Within DFT-LDA, tetragonal yttrium dicarbide (+1% [110] uniaxial strain) is found to have a density of electronic states g(E) within roughly 0.2 eV on either side of the Fermi level of 0.239 states/eV per atom, an avg. Fermi velocity v_F of 9.878 10⁵ m/s, an E(ε) − E(0) of 0.901 meV atom⁻¹ and a uniaxial normal stress (compression negative) of 2.289 GPa.
Experiment gives TaSe2 (P63/mmc) a volume of 21.58 Å³/atom (diffraction). Within rev-vdW-DF2, 6R-TaSe2 [R3m] is found to have a volume per atom of 21.7 Å³/atom.
Cu2YMnSe4 [I-42m] was studied in r2SCAN meta-GGA, where its volume per atom equals 24.4 Å³/atom.
Sr5Bi2OTe [P4/mmm] was studied in HSE06 hybrid DFT, where its calculated direct band gap equals 1.401 eV, its VRH shear modulus G equals 24.87 GPa, its aggregate Young's modulus Y (VRH) equals 61.39 GPa, its elastic stiffness constant C11 equals 78.48 GPa, its elastic stiffness constant C12 equals 20.45 GPa and its elastic stiffness constant C13 equals 19.34 GPa.
C4H8N3O4P [P1] was studied in rVV10 (remark: doubtful), where its hole effective mass (harmonic mean over directions) equals 5.365 m_0.
When Ar (solid, Fm-3m) at ambient pressure is measured, the exciton binding energy is 2.1 eV (Frenkel exciton, gap minus lowest exciton energy) and the refractive index is 1.29 (at 488 nm, 60 K). fcc argon (at 2 gigapascals) was studied in HSE06+BSE, where its ground-state direct-exciton binding energy equals 1.798 eV, its excitation energy of the lowest-lying bright excitonic state equals 8.807 eV and its BSE refractive index at 589 nm equals 1.508.
Sc4RuNi2Zn [R-3m] was studied in HSE06 hybrid DFT, where its calculated band gap equals 0.00 eV.
C18H10Br2O2S2 [P21/c] was studied in HSE06+D3(BJ), where its volume per atom equals 11.7 Å³/atom.
CsAsH [C2/m] was studied in PET-MAD-S 1.6 (machine-learned potential) (remark: without LO-TO splitting), where its top zone-centre optical mode equals 2006 cm^-1.
Within GLLB-SC, CdSnZn2Te4 [I-4] (biaxial ε_∥ = +1.5%, (001) plane) is found to have a calculated direct band gap of 1.575 eV.
Sc4Sb2PSe [P4/mmm] (in the unit cell of Sc4As2PSe) was studied in r2SCAN+rVV10, where its density of electronic states g(E) within roughly 0.2 eV on either side of the Fermi level equals 0.231 states/eV per atom.
Experimentally, NiNb2O6 (Pbcn) has a volume of 11.09 Å³/atom (diffraction). NiNb2O6 [P42/mnm] was studied in HSE06 hybrid DFT, where its volume per atom equals 11.2 Å³/atom.